DFT results

| formula | symmetry | system | theory | remark | result | experiment |
|---|---|---|---|---|---|---|
| low cristobalite (SiO₂) | - | - | Tersoff (force field) | - | cell volume per atom 15.3 Å3/atom | volume = 14.35 Å³/atom (diffraction) |
| tetragonal Ti₂PdNi₃Al₂ | #115 | - | PBEsol | - | formation energy from the elements -0.65 eV/atom | - |
| cubic Zr₃MnO | #221 | - | HISS | - | cell volume per atom 17.7 Å3/atom | - |
| rhombohedral B₂AsSb | #160 | (0001) in-plane biaxial strain of +1.6% | HSE06 | - | calculated Eg 1.36 eV | - |
| tetragonal ZrTiZnGa | #119 | - | PET-MAD-S 1.6 (machine-learned potential) | - | K0 105 GPa | - |
| rhombohedral Ta₂PtAl₃ | #166 | - | EAM (force field) | doubtful: it relaxed to a cell whose proportions differ from the given one's by over 8% | Hill shear modulus 32.44 GPa; Young's modulus (Voigt–Reuss–Hill average) 89.98 GPa; C11 174.0 GPa; C12 115.2 GPa; C13 108.0 GPa; C33 182.5 GPa | - |
| rhombohedral LuSc₃O₆ | #146 | - | r2SCAN+D3(BJ)-ATM | - | cell volume per atom 12.0 Å3/atom | - |
| tetragonal B₂NAs | #122 | - | r2SCAN | - | calculated lowest direct band-gap energy E_dir 2.451 eV | - |
| HfS2 | P63mc | - | r2SCAN+D3(BJ) | without LO-TO splitting | highest Γ-point phonon frequency 336 cm-1 | HfS2 (1T, P-3m1): highest zone-centre phonon = 337.4 cm⁻¹ (single crystal, 300 K, Raman scattering) |
| orthorhombic BaAu₂TiTe₄ | #23 | - | r2SCAN | without LO-TO splitting | highest Γ-point phonon frequency 279 cm-1 | - |
| trigonal InGa₄AlSb₆ | #156 | uniaxial strain ∥ [112̄0]: -3% | PBEsol | - | strain energy per atom 6.097 meV/atom; uniaxial stress (tension positive) -2.314 GPa | - |
| monoclinic Al₂Ge₂O₇ | #12 | - | SCAN0 | - | calculated Eg 6.85 eV | - |
| monoclinic Rb₂KInI₃Br | #6 | - | mTASK | doubtful | CBM effective mass 0.86 m_e | - |
| Ba2SbCl | R-3m | - | rSCAN | - | formation energy from the elements -1.87 eV/atom | - |
| tetragonal BaLaTi₂O₅ | #123 | - | vdW-DF2 | doubtful: it includes the strain energy of another functional's geometry | formation energy from the elements -3.32 eV/atom | - |
| Au2In | I4/mcm | - | HSE06 | doubtful: it includes the strain energy of another functional's geometry | formation energy from the elements -0.13 eV/atom | - |
| orthorhombic ScPb | #63 | - | PBEsol | - | cell volume per atom 24.5 Å3/atom | - |
| trigonal KAgSnCl₆ | #149 | - | PBEsol | doubtful | hole effective mass (harmonic mean over directions) 3.087 m_e | - |
| rhombohedral CdSnO₃ | #161 | - | r2SCAN | - | hole effective mass (harmonic mean over directions) 2.172 m_e; highest Γ-point phonon frequency of the simulation cell 711.7 cm-1 | - |
| HfZrO4 | Pc | - | revPBE0 | doubtful: it includes the strain energy of another functional's geometry | ΔE_mix vs. Pca21 HfO₂ and Pca21 ZrO₂ 0.357 meV/atom | - |
| cubic AlN | #225 | under uniaxial strain of +1.6% in the [111] direction, other dimensions fixed | PBEsol | - | strain energy per atom 4.349 meV/atom; uniaxial stress (tension positive) 10.54 GPa | - |
| tetragonal PtPd₂Au | #123 | - | PET-MAD-S 1.6 (machine-learned potential) | - | cell volume per atom 15.7 Å3/atom | - |
| tetragonal Ti₄Si₃GeSe₄ | #121 | in the unit cell of Ti₄Si₃GeTe₄ | PBEsol | doubtful: differences from other cells or methods may come from unequal k-meshes, smearings or other settings; without LO-TO splitting | highest Γ-point phonon frequency 361 cm-1 | - |
| tetragonal TaRhAuMn | #119 | in the unit cell of TaRhNiMn | PBEsol | - | total magnetic moment per atom 0.00 μB/atom | - |